{"compound": "NaLiV2O6", "space_group": "C2/c", "system": "+2% biaxial strain in the (001) plane", "method": "PBEsol", "E_strain [meV per atom]": 1.193, "average in-plane stress (tensile positive) [GPa]": 0.969}
{"compound": "CdZnSSe", "space_group": "P3m1", "system": "-2.4% biaxial strain in the (0001) plane", "method": "PBE", "lattice constant a [Å]": 4.021, "length of lattice vector c [Å]": 6.873, "theoretical density [g/cm3]": 4.984, "mean nearest-neighbour distance [Å]": 2.423, "shortest S nearest-neighbour distance [Å]": 2.344, "longest S bond length in the first coordination shell [Å]": 2.528}
{"compound": "VNb2N3", "space_group": "P-6m2", "method": "PBE", "DOS within ~0.2 eV of E_F [states/eV per atom]": 0.148}
{"compound": "PbMnI4", "space_group": "R-3m", "system": "+1% biaxial strain in the (0001) plane", "method": "PET-OMat-S+D3(BJ) (machine-learned potential)", "mean atomic volume [Å^3/atom]": 36.9}
{"compound": "ordered Ga0.5Al0.5P", "space_group": "Ima2", "method": "MACE-MPA-0 (machine-learned potential)", "formation energy per atom [eV/atom]": -0.53}
{"compound": "gallium(III) phosphide", "space_group": "Pa-3", "system": "with the lattice vectors of GaAs", "method": "PBEsol", "mean nearest-neighbour distance [Å]": 2.358, "mean P-site bond distance (CN = 4) [Å]": 2.471}
{"compound": "YAlO3", "space_group": "Imma", "system": "-1.5% uniaxial strain along [100]", "method": "r2SCAN", "E_strain [meV per atom]": 2.788, "σ_uniaxial (tensile > 0) [GPa]": -5.641}
{"compound": "MgScAlO4", "space_group": "R3m", "measured": "MgScAlO4 (alloy, R-3m): highest zone-centre phonon 840 cm⁻¹ (polarised Raman scattering)", "method": "PBEsol", "remark": "without LO-TO splitting", "highest phonon wavenumber at q = 0 (without LO–TO splitting) [1/cm]": 719}
{"compound": "stannous oxide", "system": "two-dimensional crystal, uniaxial strain ε_xx = +1.5%, x ∥ shortest lattice vector", "method": "MS2", "E_vac − E_CBM [eV]": 2.57}
{"compound": "ZrNbF6", "space_group": "Fm-3m", "system": "(111) in-plane biaxial strain of +1%", "method": "PW91", "mean atomic volume [Å^3/atom]": 18.3}
{"compound": "YHf2Zr", "space_group": "P-6m2", "system": "at 1.5 GPa", "method": "LAK", "DOS within ~0.2 eV of E_F [states/eV per atom]": 0.791, "average electron speed at the Fermi level [10⁵ m/s]": 3.144}
{"compound": "In2GaAlN4", "space_group": "Pm", "system": "shear strain of +5.4% between the [001] and [010] directions", "method": "PBE", "mean nearest-neighbour distance [Å]": 1.987, "shortest N nearest-neighbour distance [Å]": 1.900, "longest N bond length in the first coordination shell [Å]": 2.206}
{"compound": "AuInCl4", "space_group": "C2/m", "method": "PBE+D3(BJ)", "effective mass of electrons [m0]": 0.44}
{"compound": "ScTlS2", "space_group": "P63/mmc", "method": "r2SCAN", "remark": "without LO-TO splitting", "highest phonon wavenumber at q = 0 (without LO–TO splitting) [1/cm]": 367}
{"compound": "Sn3GeSi3", "space_group": "Cm", "method": "GFN1-xTB (tight binding)", "mean atomic volume [Å^3/atom]": 26.6}
{"compound": "ZrSn2S6", "space_group": "C2/m", "system": "(001) in-plane biaxial strain of -0.75%", "method": "PBEsol", "computed band gap [eV]": 0.56}